Calculated properties

1. Si3Ge2Sn [#119]: PBEsol+SOC calculated occupied-unoccupied gap 0.016 eV
2. Sr2Rh2Ga3 [#12]: GAM density of states within about 0.4 eV of the Fermi energy 0.480 states/eV per atom
3. Mg2ZnO3 [#65], (010)-oriented surface, d_slab = 12.7 Å: r2SCAN calculated band-gap energy 2.16 eV
4. KBrF6 [R-3m], (11-20) surface, 3.8 Å film: HISS+SOC conduction band minimum below the vacuum level 3.77 eV
5. LiYPo2 [R-3m], (11-20) surface, 13.1 Å film: HSE06 surface formation energy 0.52 J m⁻²
6. RuRh4Al5 [#123], (110)-oriented surface, d_slab = 6.3 Å: r²SCAN+SOC (remark: doubtful: it includes the strain energy of another functional's geometry) surface formation energy 2.23 J m⁻²
7. Ti5Co4Cu [P4/mmm]: r2SCAN density of states within about 0.2 eV of the Fermi energy 0.643 states/eV per atom, DOS spin polarization near E_F 41.78 %, maximum site-projected spin moment 1.453 Bohr magnetons
8. NbW3S2Se6 [#44], neutral tungsten vacancy defect (next to 6 Se), 24-atom supercell: optB86b-vdW density of states within about 0.4 eV of the Fermi energy 0.468 states/eV per atom
9. CoNi2Al2, (10-11)-oriented film, thickness t ≈ 9 Å (ordered-cell indices), Si substitution at the outermost Al sites: PBEsol+DMFT largest local d moment surviving at long times in the paramagnet 0.402 Bohr magnetons, largest unscreened (instantaneous) d-shell local moment 1.385 Bohr magnetons, quasi-particle mass in units of the bare band mass 1.778
10. CaHI, strontium atom occupying a calcium lattice site in a sheet, doped with 12.5% strontium: LDA VBM depth below vacuum 6.62 eV
11. ScHf2Zr4 [#166], (0001)-oriented surface, d_slab = 17.9 Å: r2SCAN surface formation energy 1.70 J m⁻²
12. Hf4SbAs2P [#187], bismuth atom occupying an antimony lattice site, 1 of 4 replaced: rVV10 density of states within about 0.4 eV of the Fermi energy 0.302 states/eV per atom
13. Ba3In2Bi4 [#12], (010)-oriented surface, d_slab = 7.4 Å: optB88-vdW (remark: doubtful: it includes the strain energy of another functional's geometry) surface formation energy 0.56 J m⁻²
14. MgPt3Ga3 [#148], (10-11)-oriented surface, d_slab = 11.0 Å: r2SCAN mean NN distance 2.509 Å, z_max − z_min of the slab's atomic positions 9.891 Å, shortest interatomic contact 2.437 Å
15. PtTeCl2 [#2]: rev-vdW-DF2 E_form -0.57 eV per atom
16. ScHfSn [#129]: PBEsol compression modulus 89 GPa
17. LaCo2Ga5 [#71], (010)-oriented surface, d_slab = 10.2 Å: HSE03 density of states within about 0.2 eV of the Fermi energy 0.397 states/eV per atom
18. CoNiCu3Al5 [#99], (110)-oriented surface, d_slab = 4.1 Å: r2SCAN surface formation energy 1.49 J m⁻²
19. Sr3Bi2 [#148], tellurium atom occupying a bismuth lattice site, doped with 16.7% tellurium: r²SCAN+D3(BJ)-ATM net spin magnetization integrated over the cell 1 Bohr magnetons, maximum site-projected spin moment 0.045 Bohr magnetons
20. Ac4CoCl5 [#71], (100)-oriented surface, d_slab = 8.0 Å: r²SCAN+rVV10 VBM depth below vacuum 2.75 eV
21. ScRu2RhGa4 [R-3m], Al substituting for Ga (next to 6 Ga, 3 Rh, 4 Ru and 1 Sc), 1 in 16: r2SCAN length of lattice vector a 4.293 Å, c-axis length 21.76 Å, average bond length at the dopant site (14 nearest neighbors) 2.795 Å, relative change in mean atomic volume -0.006 %
22. GaAlAs2 [Imm2], (100) surface, 5.6 Å film: PBEsol density of states within about 0.2 eV of the Fermi energy 0.342 states/eV per atom
23. Mg2Hf2Pt3 [#166], (10-11)-oriented surface, d_slab = 11.7 Å: HSE06 (remark: doubtful: it includes the strain energy of another functional's geometry) surface formation energy 1.81 J m⁻²
24. SrCo2GeN [Cmcm], (100) surface, 7.8 Å film: PBEsol surface formation energy 1.60 J m⁻²
25. Cs2PtF6 [#164], (11-20)-oriented surface, d_slab = 9.3 Å: LDA calculated band-gap energy 1.78 eV
26. AgInSe2 [#166]: r2SCAN calculated band-gap energy 0.00 eV; vs experimental value: AgInSe2 (I-42d): band gap 1.22 eV (single crystal, 295 K, optical absorption edge)
27. V2W, (10-10)-oriented film, thickness ≈ 11 Å, indexed as {211} in the underlying cubic cell: HISS+SOC E_vac − E_F 3.80 eV
28. Cr2SbTe6 [#162], (11-20)-oriented surface, d_slab = 10.5 Å: HSE06 (remark: not the ground state) magnetic moment per atom 0.52 μ_B/atom
29. V2Ru [P-3m1]: PBEsol lowest q = 0 optical phonon frequency ν_opt (minus sign if imaginary) 205.5 cm^-1
30. CrMn2Pt [#123]: PBEsol (remark: doubtful) density of states within about 0.4 eV of the Fermi energy 0.944 states/eV per atom, DOS spin polarization near E_F -28.77 %, Voigt–Reuss–Hill shear modulus 137.3 GPa, VRH-averaged elastic modulus E 328.0 GPa, c11 284.4 GPa, c12 114.1 GPa
31. MoReS4 [#59], atomically thin sheet, 2-layer: rev-vdW-DF2 density of states within about 0.2 eV of the Fermi energy 0.480 states/eV per atom
32. Sc3Bi2Se [#12], molybdenum atom occupying a bismuth lattice site (site 2 of 3), 1 of 12 replaced: PBEsol density of states within about 0.4 eV of the Fermi energy 0.387 states/eV per atom